crystal	symmetry	case	observed	method	remark	result
B2 PdCu	-	-	-	MEAM (force field)	without LO-TO splitting	ω_max(Γ) 176 cm-1
ScS	P6_3/mmc, #194	-	ScS (Fm-3m): resistivity = 20 μΩ cm (300 K)	DFT (PBEsol)	-	room-temperature resistivity 26.6 μΩ-cm
α-cristobalite SiO2	P4_12_12, #92	-	-	DFT (PBE)	-	hole conductivity effective mass (directional harmonic mean) 1.838 m_0
bcc Ta	-	-1% biaxial strain in the (001) plane	unstrained Ta (Im-3m): resistivity = 12.5 μΩ cm, electron–phonon coupling constant = 0.69 (empirical, from tunnelling or Tc measurements); unstrained Ta (body-centered cubic, Im-3m): resistivity = 13.5 μΩ cm (293 K)	DFT (PBEsol)	-	phonon-limited basal-plane resistivity at 300 K 12.03 μΩ-cm; c-axis resistivity due to electron-phonon scattering at 300 K 12.57 μΩ-cm; electron-phonon mass enhancement parameter λ 0.936; electron mean free path at 300 K 3.755 nm
rock-salt TiC	Fm-3m, #225	-	volume = 10.13 Å³/atom (diffraction)	DFT-LDA	-	atomic volume 9.7 Å3/atom
TaNi3	I4/mmm	on the lattice of TaGa3	-	DFT (PBE)	-	net spin moment 0.00 μB per atom
calcite-type NaNO3	-	at 2.5 GPa	-	DFT-LDA	doubtful	hole conductivity effective mass (directional harmonic mean) 5.820 m_0
L10 PtZn	-	at 7.5 GPa	-	DFT (PBEsol)	-	Debye temperature from elastic constants 323.3 K
Al3P2As	I-4m2, #119	-	-	GFN1-xTB (tight binding)	-	bulk modulus K 69 GPa
LuRh3B	Pm-3m, #221	-	volume = 14.16 Å³/atom (diffraction)	DFT (PBE)	-	atomic volume 14.6 Å3/atom
WTaCSi	P3m1, #156	-	-	DFT (PBEsol)	-	min. optical phonon freq. at Γ (imag. as negative) 134.5 cm-1
anatase TiO2	-	+4.5% biaxial strain in the (110) plane	unstrained TiO2 (I41/amd): volume = 11.36 Å³/atom (diffraction)	DFT (PBEsol)	-	atomic volume 11.8 Å3/atom